{"compound": "Pb₄S₃Se", "space_group": "P2₁/m", "system": "(001)-oriented surface, 11.9 Å film", "method": "PBEsol", "E_surf [J/m^2]": 0.21}
{"compound": "In₂S₃", "space_group": "Pbam", "system": "P_{S} (site 2 of 3), 1 in 24", "method": "evGW0@r2SCAN", "calculated largest energy gap near the Fermi level [eV]": 1.243, "calculated occupied-unoccupied gap [eV]": 1.243, "observed": "undoped In2S3 (beta, tetragonal, I41/amd): band gap = 2.0 eV (single crystal, optical absorption)"}
{"compound": "LaAlGeO₅", "space_group": "C2/c", "system": "H_{O} (3-fold site), 1 in 20", "method": "HSE06", "calculated largest energy gap near the Fermi level [eV]": 5.257, "calculated occupied-unoccupied gap [eV]": 0.000}
{"compound": "ZrV₃C₄", "space_group": "R3̄m", "system": "(112̄0)-oriented surface, 6.0 Å film", "method": "r2SCAN+SOC", "vacuum work function [eV]": 3.80}
{"compound": "Cu₂Sn", "space_group": "P4/nmm", "system": "As_{Sn}, 1 in 8", "method": "PBEsol", "electronic DOS in a window of about ±0.4 eV centered on the Fermi energy [states/eV per atom]": 0.312}
{"compound": "HfTa₂Mn₃", "space_group": "P4/mmm", "method": "PBEsol", "compression modulus [GPa]": 226}
{"compound": "BaSrScBiO₆", "space_group": "R3", "method": "PBEsol", "enthalpy of formation [eV atom⁻¹]": -2.54}
{"compound": "Y₂ScAu", "space_group": "Imm2", "method": "MS-B86bl", "electronic DOS in a window of about ±0.2 eV centered on the Fermi energy [states/eV per atom]": 0.890, "Fermi velocity averaged over the Fermi surface [10⁵ m/s]": 2.925}
{"compound": "ZrHfTa₃Co", "space_group": "I4/mmm", "method": "GAM", "electronic DOS in a window of about ±0.4 eV centered on the Fermi energy [states/eV per atom]": 1.144}
{"compound": "Ru₃Sn₇", "space_group": "Im3̄m", "system": "Bi_{Sn} (7-fold site), 1 in 28", "method": "r2SCAN", "a-axis lattice constant [angstrom]": 9.413, "average bond length at the dopant site (7 nearest neighbors) [angstrom]": 2.948, "relative variation of the volume per atom [%]": 0.271}
{"compound": "TiMo2S6", "space_group": "Cm", "method": "rVV10", "calculated Eg [eV]": 0.00}
{"compound": "MnB", "space_group": "I4₁/amd", "system": "Ti_{Mn}, 1 in 16", "method": "HSE06", "remark": "doubtful: it includes the strain energy of another functional's geometry", "substitution energy [eV]": -1.24}
{"compound": "Ta₂CN", "space_group": "P6̄m2", "system": "neutral Nᵢ, 32-atom cell", "method": "vdW-DF-C09", "electronic DOS in a window of about ±0.4 eV centered on the Fermi energy [states/eV per atom]": 0.311}
{"compound": "CuIn₃", "space_group": "P2₁/m", "method": "PET-MAD-S 1.6 (machine-learned potential)", "remark": "doubtful", "enthalpy of formation [eV atom⁻¹]": 0.02}
{"compound": "Y₂Sc₃", "space_group": "I4/mmm", "method": "HSE06", "calculated Eg [eV]": 0.00}
{"compound": "SrTa4O11", "space_group": "P6322", "system": "Y substituting for Ta (site 1 of 2), 1 in 8", "method": "DD-r2SCANH", "calculated largest energy gap near the Fermi level [eV]": 3.200, "calculated occupied-unoccupied gap [eV]": 2.656, "net magnetic moment of the simulation cell (spin only) [μB]": 2, "highest spin moment of any atom [μB]": 0.788}